When O8 Ti3 Zr1 (C2/m) ((001) in-plane biaxial strain of +1%) is calculated with rigid-ion Morse (force field), the strain-induced change in total energy is 2.574 meV atom⁻¹ and the mean in-plane stress (negative in compression) is 3.708 GPa.
We ran DFT-PBE on a two-dimensional crystal of Mo1 S4 Zr1 (strained +2% along both in-plane axes) and found that its conduction band minimum below the vacuum level is 6.2 eV.
When Nb1 Si4 Zr1 (F222) is calculated with DFT-PBE, the electronic DOS in a window of about ±0.2 eV centered on the Fermi energy is 0.230 states/eV per atom.
When a sheet of IrO2 is calculated with MACE-MPA-0 (machine-learned potential), the E_f is -0.7 eV atom⁻¹.
When La1 Te3 (Cmcm) is calculated with LAK, the electronic DOS in a window of about ±0.2 eV centered on the Fermi energy is 0.201 states/eV per atom.
When Si13 Sn1 (R3) is calculated with SCAN, the direction-averaged hole mass mh (harmonic mean) is 0.229 m₀.
When delafossite CuInO2 (R-3m) (+2.25% biaxial strain in the (0001) plane) is calculated with DFT (r2SCAN) (remark: without LO-TO splitting), the highest phonon wavenumber at q = 0 (without LO–TO splitting) is 663 cm⁻¹. When unstrained CuInO2 (3-layer polytype, R-3m) is measured, the highest zone-centre phonon is 678 cm⁻¹ (powder, Raman).
When Co1 Ir3 Sb4 Ti4 (P-43m) is calculated with DFT-PBEsol, the E_f is -0.8 eV atom⁻¹.
We ran PW91 on GaAlN2 (P3m1) (-0.5% biaxial strain in the (0001) plane) and found that its computed direct gap Eg,dir is 2.899 eV.
We ran PW91 on MnFe3 (C2/m) and found that its electronic DOS in a window of about ±0.4 eV centered on the Fermi energy is 1.144 states/eV per atom and its largest single-site spin moment (m_max) is 1.774 μ_B.
When Hf1 N5 Nb4 (Immm) is calculated with PET-MAD-S 1.6 (machine-learned potential), the E_f is -1.3 eV atom⁻¹.
When rhombohedral CrBr3 is calculated with r2SCAN+rVV10, the total magnetic moment per atom is 0.8 Bohr magnetons per atom. As measured, it has a saturation moment per atom of 0.7125 μB (single crystal, 2 K, magnetometry).